When Ca2PdHg [#225] is calculated with GGA-PBE, the net magnetic moment is 0.0 μB/atom.
We ran r2SCAN+U on MnScO3 [P21/c] and found that its density is 4.66 g/cm³. Experimentally, MnScO3 (hexagonal, LuMnO3 type, P63cm) has a density of 4.48 g/cm³ (X-ray).
We ran r2SCANh on SrCaMgP2 [P3m1] and found that its computed least direct gap is 2.74 eV and its density is 2.73 g/cm³.
When NpIn3 [#221] is calculated with r²SCAN, the computed band gap is 0.0 eV.
When chalcopyrite CuBSe2 [#122] is calculated with r2SCAN, on the structure from r2SCANh, the electronic permittivity in r2SCAN is 8.81.
We ran GGA-PBE on CsBa2Cl5 [#140] and found that its net magnetic moment is 0.0 μB/atom.
We ran GGA-PBE on U3Ir3Sb4 [#220] and found that its net magnetic moment is 0.1 μB/atom.
We ran GGA-PBE on Lu3Pt5Al [#189] (non-spin-polarized) and found that its formation energy is -1.2 eV/atom.
We ran HSE on KAlMo2O8 [#164] and found that its formation energy is -2.3 eV/atom.
When Na3SbSe4 [#215] is calculated with r2SCAN+rVV10, the bulk modulus is 22 GPa, the shear modulus is 5 GPa and the Young's modulus is 13 GPa.
When Pd2Cu [#139] is calculated with r²SCAN, the density is 11.07 g/cm³, the energy above competing phases is 0 meV/atom, the cohesive energy is 4.11 eV/atom and the states at Fermi level is 0.96 per eV per atom.
We ran r2SCAN+U on AgMo2F14 [#2] and found that its density is 4.03 g/cm³ and its energy above competing phases is 52 meV/atom.
We ran r2SCAN with spin-orbit coupling on ZrS2 [#164] and found that its spin splitting at the valence edge in r2SCAN is 0.000 meV, its Rashba coefficient of the valence edge in r2SCAN is 0.00 eV Å, its spin splitting at the conduction edge in r2SCAN is 0.000 meV, its Rashba coefficient of the conduction edge in r2SCAN is 0.00 eV Å and its valley splitting of the valence edge in r2SCAN is 0.000 meV.
When ZnP2N4 [#122] is calculated with HSE, the computed band gap is 5.1 eV.
We ran r²SCAN on MnPS3 [#12] and found that its computed least direct gap is 2.05 eV. Measurements on it find a band gap of 3.0 eV.
We ran HSE on CsCuO [#63] and found that its formation energy is -1.0 eV/atom.
We ran r2SCAN+U on SrCoReO6 [#129] and found that its formation energy is -2.0 eV/atom.
When Sr2Bi3Fe3O12 [#1] is calculated with r²SCAN, the volume is 13 Å³/atom.
When Fe3AuN [#221] is calculated with r²SCAN, the volume is 12 Å³/atom.
When Fr2PbF4 [Fd-3m] is calculated with r²SCAN, the formation energy is -2.6 eV/atom.
We ran r²SCAN on Li2W2P3Cl [#166] and found that its shear modulus is 54 GPa and its Young's modulus is 134 GPa.
We ran r²SCAN on Mg3PdP2 [#122] and found that its density is 3.69 g/cm³, its energy above competing phases is 98 meV/atom and its cohesive energy is 3.35 eV/atom.
We ran PBEsol+DMFT at 600 K with a fixed double counting, paramagnetic on NiV2S4 [#227] (double counting: fixed, kelvin: 600) and found that its paramagnet's gap by DMFT is 0.0 eV, its mass enhancement by DMFT is 2.1, its electronic heat capacity coefficient γ by DMFT, per formula unit is 32.6 mJ/(mol K²), its paramagnet's largest lasting local moment along one axis by DMFT is 1.0 μB and its largest instantaneous local moment along one axis by DMFT is 2.07 μB.
We ran r2SCAN+rVV10 on Ag2UCl6 [P321] and found that its bulk modulus is 45 GPa.